VTe4 [C2/c, no. 15] by r2SCAN+D3(BJ) -> V/N 28.9 A^3/atom
ordered Bi2S1.5Te1.5, nanosheet, +1% uniaxial strain in its plane, at right angles to a shortest lattice vector by DFT (PBEsol) -> a-axis lattice constant 4.148 angstrom, unit-cell parameter b 7.253 angstrom, average nearest-neighbor distance 2.898 angstrom, thickness excluding van der Waals radii 7.233 angstrom, d_min(S–first shell) 2.729 angstrom, d_max from S to its first coordination shell 3.192 angstrom
ZrTaTi2Si4 [Pmmm, no. 47], -3.6% biaxial strain in the (100) plane, other dimensions held by BLYP -> density of states within about 0.2 eV of the Fermi energy 0.508 states/eV per atom
LaMnCo [Imma, no. 74] by DFT (PBEsol) -> total magnetic moment per atom 1.04 μB/atom
ordered Sn0.5Si0.5O2 [P2, no. 3], +1.6% biaxial strain in the (100) plane, other dimensions held by DFT (PBEsol) -> strain energy 1.288 meV/atom, average in-plane stress (tensile positive) 1.173 GPa
ZrTa2 [I4/mmm] by rSCAN -> density of states within about 0.2 eV of the Fermi energy 1.190 states/eV per atom
AlBNAs [P-6m2, no. 187] by PBE+D3(BJ) (remark: without LO-TO splitting) -> highest optical phonon frequency at Γ 961 cm⁻¹
Sr2HfSnO6 [I4/m] by mBJ (remark: doubtful) -> directional harmonic mean hole mass ⟨1/mh*⟩⁻¹ 2.574 m0
PtS2, nanosheet by GFN1-xTB (tight binding) -> calculated smallest valence-to-conduction band gap at the same k-point 1.572 eV
omega-Ta by PW91 -> V/N 18.5 A^3/atom [experiment: Ta (P-421m): volume 18.41 Å³/atom (diffraction)]
SnGeSi2O8 [P2/m, no. 10] by rigid-ion Morse (force field) -> V/N 9.4 A^3/atom
ordered Ga0.5Al0.5As [Pmn2_1, no. 31] by DFT (PBE) -> V/N 23.6 A^3/atom
AgCuAl2 [Imm2, no. 44] by DFT (PBEsol) -> density of states within about 0.2 eV of the Fermi energy 0.256 states/eV per atom, ⟨vF⟩ 8.952 10⁵ m/s, isotropically averaged Drude plasma energy 6.589 eV, direction-averaged ρλ 12.11 10⁻¹⁶ Ω m²
bcc Ba by revPBE -> incompressibility 7 GPa [experiment: bulk modulus 9.4 GPa (experimental value quoted from the phonon study of Mizuki et al. 1985)]
SnGe7Si4 [Cm, no. 8], -2.25% biaxial strain in the (010) plane by DFT (PBE) -> strain energy 12.09 meV/atom, average in-plane stress (tensile positive) -3.713 GPa
Li2Fe2PAs [P4mm] by SevenNet-0 (machine-learned potential) -> elastic tensor component C44 19.67 GPa